DFT results

## Pd3PtAl3Ge (palladium platinum aluminum germanide) (R3, rhombohedral), (0001) in-plane biaxial strain of +1.6%
DFT (PBEsol) results
volume: 14.7 Å³ per atom

## LiAg2Al (Fm-3m)
PET-OMat-S (machine-learned potential) results
volume: 15.9 Å³ per atom
lab value: volume 15.74 Å³/atom (diffraction)